Simulation summary

formula	symmetry	system	lab value	method	remark	result
Ti2SrSnO6	Fm-3m, no. 225	-	-	r2SCAN+rVV10	-	calculated band gap 1.71 eV
ordered In0.5Al0.5P	P-4m2, no. 115	+1% biaxial strain in the (001) plane	In0.5Al0.5P (alloy, F-43m): smallest direct gap 2.61 eV (film, 6e+17 carriers per cm³, p-type cladding layer in laser structure, photoreflectance)	GW (G0W0 from PBE)	-	calculated band gap 2.24 eV
GaAlSb2	P-4m2	-	-	PBEsol+D3(BJ)	-	average volume per atom 27.9 A^3/atom
NiCo4Si10	Immm, no. 71	-	-	DFT-PBE	-	average volume per atom 12.9 A^3/atom
ordered Ga0.5Al0.5As	Cc, no. 9	-	-	PET-OMAD-S (machine-learned potential)	-	configurational energy (Cm ordering taken as zero) -0.051 meV/atom
rock-salt LaP	Fm-3m, no. 225	+1.5% biaxial strain in the (001) plane	-	PBE+D3(BJ)	doubtful	electronic density of states near the Fermi level (within about 0.2 eV) 0.105 states/eV per atom
Ge2SiN4	Cc, no. 9	+3.38% shear strain between [010] and [001]	-	optB88-vdW	-	electron band mass 0.31 m_e
ordered Co2In0.5Al0.5B2	Cmmm, no. 65	-	-	DFT-PBEsol	-	average volume per atom 9.5 A^3/atom
ordered Si0.5Ge0.5	Pmm2, no. 25	+3% biaxial strain in the (001) plane, other dimensions held	-	GFN1-xTB (tight binding)	doubtful: the gap is so narrow that the bands may be inverted	orientationally averaged effective hole mass (harmonic average) 0.154 m_e
AgLi7O4	P-43m, no. 215	on the lattice of NaLi7O4	-	HSE06@PBE	-	calculated band gap 4.14 eV
tetragonal TiBaO3	-	-	volume 12.85 Å³/atom (diffraction)	DFT-PBEsol	-	average volume per atom 12.7 A^3/atom
Sb2S2Te	I4/mmm, no. 139	-	-	rSCAN	doubtful: it includes the strain energy of another functional's geometry	heat of formation -0.01 eV per atom
HfSi4C5	I-4m2, no. 119	-	-	DFT-PBEsol	doubtful: the cell is unstable against strain in DFT	C11 429.8 GPa; C12 36.82 GPa; C13 133.9 GPa; C33 346.9 GPa; C44 -51.23 GPa
Al2Zr6CO	C2/m, no. 12	+2.4% biaxial strain in the (001) plane	-	DFT-PBEsol	-	longest C–neighbour distance in the first coordination sphere 2.310 angstrom; strain perpendicular to the (001) plane -1.589 %
ordered Sn0.5Ge0.25Si0.25O2	C2/m, no. 12	-	-	rigid-ion Morse (force field)	-	bulk modulus B 253 GPa
Cu	Fm-3m	-	density 8900 kg/m³ (300 K), a = 3.61 Å (cubic)	DFT-PBEsol	-	mass density 9.216 g/cm3; average nearest-neighbour interatomic distance 2.530 angstrom; a-axis length 3.578 angstrom; mean bond length between the Cu site and its 12 nearest neighbours 2.530 angstrom
TaLuN2F2	P-4m2, no. 115	-	-	PBE0@PBE	-	calculated band gap 4.36 eV
ordered Ba0.5Sr0.5TaO3	Amm2, no. 38	+2.4% uniaxial strain along [100]	-	DFT-PBE	-	longest O–neighbour distance in the first coordination sphere 2.110 angstrom; strain averaged over the two transverse directions -0.730 %
SnZrTe4	-	2D sheet, +2.4% uniaxial strain along a shortest lattice vector	-	DFT (LDA)	-	work function 5.44 eV
ordered Sn0.5Ge0.5O2	P2_1/c, no. 14	+1.6% biaxial strain in the (001) plane	-	PET-MAD-S 1.6 (machine-learned potential)	-	average volume per atom 10.0 A^3/atom
Al2TaNbSe8	C2/m	-	-	DFT-PBEsol	-	electronic density of states near the Fermi level (within about 0.4 eV) 0.279 states/eV per atom
ordered Rb0.5K0.5O4Br	R3m, no. 160	-	-	PBE+D3(BJ)	-	average volume per atom 20.7 A^3/atom
Cr4ZnSiC2	P-6m2	+0.8% biaxial strain in the (0001) plane	-	DFT-PBEsol	-	electronic density of states near the Fermi level (within about 0.2 eV) 0.705 states/eV per atom; E(ε) − E(0) 1.151 meV/atom; average in-plane stress (tensile positive) 2.767 GPa
InBPAs	Pmm2, no. 25	-	-	DFT-PBEsol	doubtful	electronic density of states near the Fermi level (within about 0.2 eV) 0.104 states/eV per atom
PtIrMoW	Pmm2, no. 25	-1% uniaxial strain along [001]	-	MACE-MPA-0 (machine-learned potential)	-	E(ε) − E(0) 2.307 meV/atom; tension-positive uniaxial stress -4.934 GPa
Cs2LiYCl6	P4/mmm	P4/mmm order with 33% unlike pairs	Cs2LiYCl6 (Fm-3m): volume 28.82 Å³/atom (diffraction)	DFT-PBEsol	-	average volume per atom 29.6 A^3/atom
Ni3Pd2RuSi3	Amm2, no. 38	-1.5% biaxial strain in the (001) plane	-	SevenNet-l3i5 (machine-learned potential)	-	average volume per atom 12.5 A^3/atom
ordered W0.5Mo0.5O3	P4mm, no. 99	-	-	MACE-MPA-0 (machine-learned potential)	-	average volume per atom 14.6 A^3/atom
1T-SnSSe	-	-	-	MS2	-	electron band mass 0.34 m_e
NbCo3	Pm-3m	on the lattice of NbRu3	-	CHGNet 0.3.0 (machine-learned potential)	-	isotropic aggregate VP 3.519 km s⁻¹; isotropic aggregate VS 1.595 km s⁻¹; Debye temperature (elastic) 217.0 K
cuprite-type Ag2O	-	+1.5% uniaxial strain along [110]	unstrained Ag2O (Pn-3m): volume 17.98 Å³/atom (diffraction)	DFT-PBEsol	-	average volume per atom 17.3 A^3/atom
pre-perovskite PbTiO3	I4/m	+2.4% biaxial strain in the (001) plane	unstrained PbTiO3 (I4/m): volume 14.65 Å³/atom (293 K, diffraction)	DFT-PBEsol	-	average volume per atom 15.0 A^3/atom